Calculated properties

Compound & Space group & Case & experimental value & Functional & Result \\
\hline
(10$\bar{1}$0)-oriented wurtzite cadmium sulphide surface & P6$_3$mc & film thickness 3.6 Å & CdS (P63mc): ionisation energy 7.26 eV (photoemission) & PBEsol & ionization energy 5.7 eV \\
ordered PbTe$_{0.5}$S$_{0.5}$ & R$\bar{3}$m & -1.5% biaxial strain in the (0001) plane ({111} of the parent cubic lattice) & - & PBE & lattice constant a 4.371 Å; lattice constant c 22.13 Å \\